First-principles data

Q: What does r²SCAN+rVV10 give for (NH4)2C8O4F4 (No. 12)?
A: The volume is 8.8 Å³/atom.
Experimentally, it has a volume of 9.36 Å³/atom (293 K, diffraction).

Task: estimate the r²SCAN+U result for Fr2NaCeF6 (No. 225).
Answer: volume 20.1 Å³/atom

Q: What does DFT (r2SCAN) give for ordered Nb7W0.5Mo0.5 (No. 65)?
A: The volume is 17.7 Å³/atom.

Q: What does DFT (r2SCAN) give for Cu2Ti3P6TeO24 (No. 146)?
A: The volume is 12.7 Å³/atom.

Task: estimate the DFT (r2SCAN) result for VPt2Au (No. 123).
Answer: volume 15.4 Å³/atom

Task: estimate the r²SCAN+rVV10 result for GeVSe3 (No. 11).
Answer: volume 21.7 Å³/atom

Task: estimate the r²SCAN+rVV10 result for K2UTe2Se (C2/m).
Answer: volume 34.8 Å³/atom

Q: What does DFT (r2SCAN) give for RuAl6Ge2 (No. 189)?
A: The volume is 16.4 Å³/atom.

Q: What does r²SCAN+rVV10 give for C12H14Br2N2PdS (No. 2)?
A: The volume is 10.8 Å³/atom.

Q: What does r²SCAN+rVV10 give for K2UCl8 (C2/m)?
A: The volume is 29.7 Å³/atom.

Task: estimate the DFT (r2SCAN) result for Ag2HfF6 (No. 136).
Answer: volume 16.7 Å³/atom

Task: estimate the r²SCAN+U result for K2Co(SeO4)2·2H2O (No. 2).
Answer: volume 12.5 Å³/atom
Experimentally, K2Co(SeO4)2·2H2O (P-1) has a volume of 12.52 Å³/atom (diffraction).